First-principles data

formula	symmetry	system	theory	remark	result	experiment
In3AlGa2P6	P31m	-	DFT (PBEsol)	-	compression modulus 74 GPa	-
ordered Cd₀.₅Hg₀.₅Te	R3m	-	r2SCAN meta-GGA	-	energy difference ΔE with respect to the P6̄m2 phase -150.0 meV per atom	-
ordered CdS₀.₅Se₀.₅	P3m1	(112̄0)-plane biaxial strain: -1.5%	HSE06 hybrid DFT	-	theoretical minimum vertical band gap 1.459 eV	-
cubic cesium lead trichloride	Pm3̄m	-	PET-OMAD-S (machine-learned potential)	-	compression modulus 25 GPa	bulk modulus 20.5 GPa (cubic perovskite, 323 K, adiabatic, from single-crystal constants, pulse ultrasonic elastic constants)
Ag1 Ni1	R3̄m	under 1.5 GPa pressure	r2SCAN meta-GGA	-	Fermi velocity averaged over the Fermi surface 3.853 10⁵ m/s; largest atomic spin magnetic moment 0.464 μ_B	-
Mg2 O6 Sn1 Ti1	Pmm2	-	DFT (PBE)	-	me* 0.49 m_e	-
B4 Co1 Fe7	Cmm2	-	DFT (PBEsol)	-	atomic volume 8.6 A^3/atom	-
ordered CdSe₀.₂Te₀.₈	I4̄	uniaxial strain ε = +3% along [110]	bond-order (force field)	-	strain-induced change in total energy 3.810 meV per atom; σ (uniaxial, tension positive) 1.247 GPa	-
Al1 Li2 P1 Te1	P4/mmm	-	PET-OMat-S (machine-learned potential)	-	formation energy -0.52 eV per atom	-
Nb2 O6 Ti1	P3̄m1	-	DFT (PBEsol)	doubtful	magnetization M 0.03 μ_B/atom	-
3R-copper(I) aluminate	-	(0001)-plane biaxial strain: +1.6%	DFT (PBEsol)	doubtful	signed birefringence (nε − nω) -0.332	-
O9 Pb3 Ti2 Zr1	Pm	(010)-plane biaxial strain: +1.6%	PBE+U	-	theoretical minimum vertical band gap 2.740 eV	-
HfPtVTe6	P3m1	-	optB88-vdW	-	theoretical band-gap energy 0.00 eV	-
ordered AlP₀.₅Sb₀.₅	R3m	uniaxial strain ε = -1% along [0001]	GLLB-SC	doubtful	me* 0.19 m_e	-
Hf3 N4 Nb1	R3̄m	(0001)-plane biaxial strain: -3%	DFT (PBE)	-	atomic volume 11.1 A^3/atom	-
α-MoSi2	I4/mmm	-	DFT (PBE)	-	compression modulus 205 GPa	bulk modulus 188.7 GPa (tetragonal, 298 K, about 95% dense, 5.966 g/cc)
Al1 Cu4 O8 V1	P2/m	-	DFT (PBE)	-	atomic volume 10.4 A^3/atom	-
Al1 N3 Nb1 W1	P6̄2m	-	r2SCAN+rVV10	doubtful: it includes the strain energy of another functional's geometry	configurational energy (P6̄ ordering taken as zero) -11.50 meV per atom	-
potassium tetrathiophosphate	I4̄2m	-	DFT (PBE)	-	theoretical density 1.670 g/cm^3; average nearest-neighbor distance 2.480 Å; cell parameter a 6.826 Å; lattice parameter c 11.80 Å; mean bond length between the K site and its 4 nearest neighbours 3.165 Å	-
Fe3 Mn1	C2/m	(001)-plane biaxial strain: +2%	DFT (PBE)	doubtful	atomic volume 11.4 A^3/atom	-
ordered Cd₀.₅Zn₀.₅Se₀.₅Te₀.₅	P3m1	-	HSE06 hybrid DFT	-	theoretical minimum vertical band gap 1.515 eV	-
Ag1 Cl2 Cu1	P4̄m2	-	LDA+U	-	theoretical band-gap energy 1.13 eV	-
Sc2GaAlO6	R3	-	DFT (PBEsol)	-	theoretical density 4.600 g/cm^3; average nearest-neighbor distance 1.938 Å; cell parameter a 5.123 Å; lattice parameter c 13.47 Å; mean bond length between the Ga site and its 6 nearest neighbours 2.014 Å	-
ordered Si₀.₅Ge₀.₅	Pmma	-	GFN1-xTB (tight binding)	-	lowest zone-centre optic mode frequency (negative when imaginary) 82.97 cm^-1	-
Ru3NiSi4	R3	on the lattice of Co3NiSi4	DFT (PBEsol)	-	density of states N(E) averaged over approximately EF ± 0.2 eV 0.581 states/eV per atom	-
ordered Zr₀.₂₅Ti₀.₇₅N	Cmmm	(001)-plane biaxial strain: +0.8%	PET-MAD-S 1.6 (machine-learned potential)	-	strain-induced change in total energy 1.844 meV per atom; mean in-plane stress (negative in compression) 3.646 GPa	-
ordered BaZr₀.₅Ti₀.₅O₃	P4/mmm	-	DFT (PBEsol)	-	atomic volume 13.6 A^3/atom	-
boron nitride	P6̄m2	under 4 GPa pressure	r2SCAN+rVV10	-	atomic volume 8.1 A^3/atom	BN (F-43m) at ambient pressure: volume 5.91 Å³/atom (diffraction)
Cu1 In2 O6 Sn1	P6̄m2	(0001)-plane biaxial strain: +0.5%	r2SCAN meta-GGA	-	magnetization M 0.12 μ_B/atom	-
Ga1 Nb1 S2 Se2	-	two-dimensional crystal	r2SCAN meta-GGA	-	theoretical band-gap energy 0.38 eV	-
Al2 Ta1 Zr1	P3m1	constrained to the TiTaAl₂ lattice	DFT-LDA	-	density of states N(E) averaged over approximately EF ± 0.4 eV 0.769 states/eV per atom	-
ordered MoS₀.₇₅Se₁.₂₅	Pm	uniaxial strain ε = +1% along [100]	PBE+D3(BJ)	doubtful	me* 0.57 m_e	-